First-principles data

- Ag5HfSn2 in Pmm2, no. 25, ε_biax = +2% in the (100) plane: revTPSS electronic DOS in a window of about ±0.2 eV centered on the Fermi energy 0.400 states/eV per atom
- FeMnPt6 in P4/mmm, no. 123: PBEsol electronic DOS in a window of about ±0.2 eV centered on the Fermi energy 0.832 states/eV per atom, spin polarization near the Fermi level 2.71 %, maximum local spin moment 3.760 μ_B
- CoHf2Ni2Si4 in Imm2, no. 44: revPBE electronic DOS in a window of about ±0.2 eV centered on the Fermi energy 0.669 states/eV per atom
- InCoF4 in P-43m, on the lattice of InTiF4: PBEsol electronic DOS in a window of about ±0.2 eV centered on the Fermi energy 0.936 states/eV per atom, maximum local spin moment 2.780 μ_B
- MoReS2Se2, atomically thin sheet, +0.75% in-plane biaxial strain: PBE+SOC electronic DOS in a window of about ±0.2 eV centered on the Fermi energy 0.495 states/eV per atom
- ordered Sn0.125Ge0.25Si0.625 in P3m1, no. 156, at a pressure of 4 GPa: PBEsol electronic DOS in a window of about ±0.2 eV centered on the Fermi energy 0.130 states/eV per atom
- Ge2PbSn in R3m, no. 160, uniaxial strain ε = -0.5% along [0001]: PBE electronic DOS in a window of about ±0.2 eV centered on the Fermi energy 0.122 states/eV per atom, strain energy E_s 0.198 meV atom⁻¹, σ_uniaxial (tensile > 0) -0.352 GPa
- SrFeNO2 in P4/mmm: PBEsol electronic DOS in a window of about ±0.2 eV centered on the Fermi energy 0.438 states/eV per atom, spin polarization near the Fermi level -8.50 %, maximum local spin moment 2.060 μ_B
- δ-AuSn, uniaxial strain ε = +2% along [1-100]: PBEsol electronic DOS in a window of about ±0.2 eV centered on the Fermi energy 0.333 states/eV per atom, mean Fermi velocity ⟨v_F⟩ 11.24 10⁵ m/s, strain energy E_s 0.938 meV atom⁻¹, σ_uniaxial (tensile > 0) 0.737 GPa
- AuCuSn2 in P-3m1, no. 164, uniaxial strain ε = +3% along [0001]: LDA electronic DOS in a window of about ±0.2 eV centered on the Fermi energy 0.323 states/eV per atom, mean Fermi velocity ⟨v_F⟩ 11.24 10⁵ m/s, σ_uniaxial (tensile > 0) 3.857 GPa
- Nb3Al5 in Pmmm: PBE electronic DOS in a window of about ±0.2 eV centered on the Fermi energy 0.515 states/eV per atom
- Mo2Nb3W2 in Fmm2, no. 42, ε_biax = +0.75% in the (001) plane: r2SCAN electronic DOS in a window of about ±0.2 eV centered on the Fermi energy 0.653 states/eV per atom, strain energy E_s 1.590 meV atom⁻¹, average of the two in-plane principal stresses (tension taken as positive) 2.250 GPa
- CaPd5 in P6/mmm, no. 191: PBEsol electronic DOS in a window of about ±0.2 eV centered on the Fermi energy 0.849 states/eV per atom
- C2GePbRe6 in P4/mmm, no. 123: MS2 electronic DOS in a window of about ±0.2 eV centered on the Fermi energy 0.964 states/eV per atom
- MnP-type manganese monoarsenide in Pnma, no. 62: PBEsol (remark: not the ground state) electronic DOS in a window of about ±0.2 eV centered on the Fermi energy 1.147 states/eV per atom, maximum local spin moment 2.511 μ_B [expt.: MnAs (P63/mmc): ordered moment 3.3 μB (for Mn, at 4 K, by neutron diffraction)]
- B2FeNi in Pmn21, no. 31, ε_biax = -1.2% in the (001) plane: PBE (remark: doubtful) electronic DOS in a window of about ±0.2 eV centered on the Fermi energy 0.371 states/eV per atom
- O5Ti4 in I4/m, no. 87: WC electronic DOS in a window of about ±0.2 eV centered on the Fermi energy 0.444 states/eV per atom
- BiFeS3 in R3m: RPBE electronic DOS in a window of about ±0.2 eV centered on the Fermi energy 0.623 states/eV per atom, spin polarization near the Fermi level -52.09 %, maximum local spin moment 2.288 μ_B
- Sc4COCl4, sheet, +3% biaxial strain in its plane: r2SCAN electronic DOS in a window of about ±0.2 eV centered on the Fermi energy 0.331 states/eV per atom
- Al2CoRu in P4/mmm, no. 123, uniaxial strain ε = +3% along [001]: PBE electronic DOS in a window of about ±0.2 eV centered on the Fermi energy 0.545 states/eV per atom, mean Fermi velocity ⟨v_F⟩ 4.015 10⁵ m/s, strain energy E_s 7.998 meV atom⁻¹, σ_uniaxial (tensile > 0) 6.478 GPa
- BaTaS3 in P63/mmc: r2SCAN electronic DOS in a window of about ±0.2 eV centered on the Fermi energy 0.268 states/eV per atom, Hill shear modulus 12.30 GPa, Young's modulus (Voigt–Reuss–Hill average) 34.32 GPa, elastic stiffness coefficient c11 87.76 GPa, elastic stiffness coefficient c12 35.63 GPa, elastic stiffness coefficient c13 22.12 GPa
- HfSe4V in P2/m, no. 10, ε_biax = +1.5% in the (100) plane, all other strains zero: PBE+D3(BJ) (remark: doubtful: the average over energy may be far from the value at the Fermi level itself, and can even change the other way) electronic DOS in a window of about ±0.2 eV centered on the Fermi energy 0.483 states/eV per atom, spin polarization near the Fermi level 76.11 %
- MoPtSe4 in P3m1, no. 156: PBEsol (remark: doubtful) electronic DOS in a window of about ±0.2 eV centered on the Fermi energy 0.232 states/eV per atom
- CuHfN2 in P3m1, no. 156, uniaxial strain ε = -4.5% along [0001]: LDA electronic DOS in a window of about ±0.2 eV centered on the Fermi energy 0.811 states/eV per atom, mean Fermi velocity ⟨v_F⟩ 2.748 10⁵ m/s, strain energy E_s 23.66 meV atom⁻¹
- MoReSe4 in P-6m2, no. 187: optB88-vdW electronic DOS in a window of about ±0.2 eV centered on the Fermi energy 0.560 states/eV per atom
- Al2CuO6Sn in P-3m1, no. 164: PBE+D3(BJ) electronic DOS in a window of about ±0.2 eV centered on the Fermi energy 0.309 states/eV per atom, spin polarization near the Fermi level -90.83 %, maximum local spin moment 0.711 μ_B
- ordered Ba0.5Sr0.5TiSe3 in P4/mmm, no. 123, at a pressure of 8 GPa: PBE (remark: doubtful) electronic DOS in a window of about ±0.2 eV centered on the Fermi energy 0.293 states/eV per atom
- Al3Ni2 in R-3m, +2% biaxial strain in the (11-20) plane: LDA electronic DOS in a window of about ±0.2 eV centered on the Fermi energy 0.642 states/eV per atom
- MoWN2 in P-6m2, +2.4% biaxial strain in the (10-10) plane, other dimensions held: PBEsol electronic DOS in a window of about ±0.2 eV centered on the Fermi energy 0.568 states/eV per atom, average of the two in-plane principal stresses (tension taken as positive) 19.65 GPa
- elemental silicon (Si) in P63/mmc, no. 194: PBEsol electronic DOS in a window of about ±0.2 eV centered on the Fermi energy 0.405 states/eV per atom
- HfSnTe6V in P3m1, no. 156: optB88-vdW electronic DOS in a window of about ±0.2 eV centered on the Fermi energy 0.594 states/eV per atom, spin polarization near the Fermi level 43.75 %, maximum local spin moment 1.779 μ_B
- Mo7Ru in Im-3m: PBE electronic DOS in a window of about ±0.2 eV centered on the Fermi energy 0.994 states/eV per atom